Ge5Si9 in R3m, rhombohedral, arsenic atom occupying a germanium lattice site (site 4 of 5), site fraction 1/15 by DFT-PBEsol → unit-cell edge length a 3.901 Å, lattice parameter c 66.61 Å, doped-site bond distance d_avg, averaged over the 4 nearest neighbours 2.447 Å, per-atom volume change ΔV/V0 -0.008 %
Pb2SnS2Se in I4mm by DFT-PBE → atomic volume 28.1 Å^3/atom
Ge4Bi3SbSe10 in Pm by DFT-PBEsol → atomic volume 26.5 Å^3/atom
CuSe in F-43m, cubic by PET-MAD-S 1.6 (machine-learned potential) → atomic volume 20.0 Å^3/atom [experiment: CuSe (P63/mmc): volume 19.31 Å³/atom (diffraction)]
MgGaAlO4 in R3m, rhombohedral, germanium atom occupying an aluminum lattice site, site fraction 1/4 by DFT-PBE → substitutional energy 4.20 eV
rhombohedral GeTe(11-20) surface, thickness t = 6.3 Å by RPBE → ionisation energy 4.98 eV
ZnNaSb(1 0 0) surface in P4/nmm, tetragonal, thickness t = 8.8 Å by RPBE (remark: doubtful: it includes the strain energy of another functional's geometry) → specific surface energy 0.36 J/m^2
MoWS2Se2 in P-6m2, hexagonal, neutral molybdenum monovacancy, supercell size: 24 atoms by DFT (LDA) (remark: doubtful: the moment doesn't fit the electron count, so bands are partly filled on this k-mesh) → net spin magnetization integrated over the cell 1.781 μ_B, max. atomic spin moment ms 0.256 μ_B
W3VTi6Si6 in P312, trigonal by PET-MAD-S 1.6 (machine-learned potential) → formation energy from the elements -0.68 eV atom⁻¹
YScInN3 in I4mm by DFT-PBE (remark: doubtful) → electron effective mass m* 0.31 m_e
WZrC2 in P-6m2, hexagonal by PET-OMat-S (machine-learned potential) → atomic volume 11.5 Å^3/atom
Sn2ZnO3 in P21/m by PBE+D3(BJ) → hole effective mass mh* harmonically averaged over directions 0.836 m_e